First-principles data

When WReTe4 (P-6m2, #187) is calculated with GGA-PBE, the DOS within ~0.2 eV of EF is 0.600 states/eV per atom.
We ran r²SCAN on MoAg (P-6m2, #187) and found that its DOS within ~0.2 eV of EF is 0.709 states/eV per atom and its average band velocity magnitude at EF is 6.236 10⁵ m/s.
We ran GGA-PBE on FeNi (R-3m, #166) and found that its DOS within ~0.2 eV of EF is 0.901 states/eV per atom, its average band velocity magnitude at EF is 3.508 10⁵ m/s, its DOS spin polarization near EF is -45.38 % and its largest single-site spin moment (m_max) is 2.423 μ_B. In experiments on FeNi (alloy, Fm-3m), the ordered moment is 2.6 μB (for Fe, neutron diffuse scattering).
We ran GGA-PBE on face-centered cubic Cu and found that its DOS within ~0.2 eV of EF is 0.305 states/eV per atom, its average band velocity magnitude at EF is 10.89 10⁵ m/s, its Voigt–Reuss–Hill shear modulus is 50.21 GPa, its Hill-averaged Young's modulus is 134.3 GPa, its total-energy difference E − E_I4/mmm is -38.94 meV per atom and its Poisson's ratio from the Hill-averaged bulk and shear moduli is 0.338. Experiment gives Cu (Fm-3m) a shear modulus of 45 GPa (fcc), a Young's modulus of 120 GPa (fcc) and a Poisson's ratio of 0.363 (four-point resistance during three-point bending).